DFT results

- Sb6STe8 (space group C2/m, no. 12), ultrathin sheet, 1 ML: PBE+D3(BJ) ionization energy 4.91 eV
- WMoS2Se2 (space group Pm, no. 6), ultrathin sheet, 1 ML: PBE+D3(BJ) ionization energy 5.45 eV
- tiemannite (HgSe), (1 1 0) face, 8.7 Å thick film: DFT-LDA ionization energy 5.55 eV; vs experimental value: HgSe (F-43m): ionisation energy = 5.8 eV (photoelectric threshold)
- Ge2SSe (space group P2_1/m, no. 11), ultrathin sheet, 1 ML: DFT-LDA ionization energy 4.95 eV; vs experimental value: Ge2SSe (alloy, Pnma): ionisation energy = 5.6 eV (XPS)
- diamond-cubic Ge (space group Fd-3m), (001) surface, 4.3 Å film, hydrogen-capped: DFT (PBE) ionization energy 5.47 eV
- PbSnO2 (space group P4/nmm), sheet, 2 layers: HSE06@PBE ionization energy 5.89 eV
- alpha-LiSiNO, (1 0 0) face, 7.9 Å thick film: DFT (PBE) ionization energy 5.99 eV
- trirutile MgSb2O6, (1 0 0) face, 4.7 Å thick film: MS2 ionization energy 8.28 eV